DFT results

Compound	Symmetry	Method	Volume [Å³ per atom]	experiment
barium titanium niobium oxide Ba3TiNb4O15	Pc	DFT (r2SCAN)	13.9	-
yttrium iron chromium oxide Y2FeCrO6	P2_1/c	DFT (r2SCAN)	11.1	-
H1 N3 Th2	P3m1	hybrid DFT (HSE06)	14.2	-
chromatite (calcium chromate(VI))	-	r²SCAN+U	13.6	volume 13.89 Å³/atom (diffraction)
cesium lead oxide Cs2PbO2	P-1	r²SCAN+rVV10	27.8	-
GeF4	I-43m	r²SCAN+rVV10	14.6	volume 16.50 Å³/atom (diffraction)
Sr-Pd-Hg compound Sr4Pd3Hg	Pmm2	DFT (r2SCAN)	28.8	-
lithium metathioborate (LiBS2)	I-42d	DFT (r2SCAN)	14.8	-
Ba2Ca2Sb2O	I4/mmm	hybrid DFT (HSE06)	30.4	-
CoS2	Pa-3	DFT (r2SCAN)	14.1	volume 14.16 Å³/atom (295 K, diffraction)
potassium gallium oxide K2Ga4O7	C222_1	PBE0	15.0	-
lanthanum carbide La2C	R-3m	DFT (r2SCAN)	28.2	-
sodium ozonide (NaO3)	Imm2	DFT (r2SCAN)	12.9	volume 13.33 Å³/atom (diffraction)
Ti-W compound TiW7	Im-3m	DFT (r2SCAN)	15.8	-
Ga5As3Se3	Cm	r²SCAN+rVV10	23.5	-
Sr-Mg-In compound Sr3MgIn	Cmcm	DFT (LDA)	34.8	-
Cs2Ti5O11	C2/m	r²SCANh	14.9	-
RaY2NiO5	Immm	DFT (r2SCAN)	13.9	-
silver zinc gallium selenide AgZn2GaSe4	Cm	r²SCAN+rVV10	23.5	-
As3 Sb1 Te6	P2_1/m	r²SCAN+rVV10	31.3	-
lutetium tungsten oxide LuWO4	P2/c	hybrid DFT (HSE06)	11.8	-
Pa-Mg-Rh compound PaMg2Rh3	Cmmm	DFT (r2SCAN)	16.9	-
G-phase Ta6Fe16Si7	Fm-3m	DFT (r2SCAN)	12.5	-
P2 S6 Sr2	R-3	r²SCAN+rVV10	24.2	-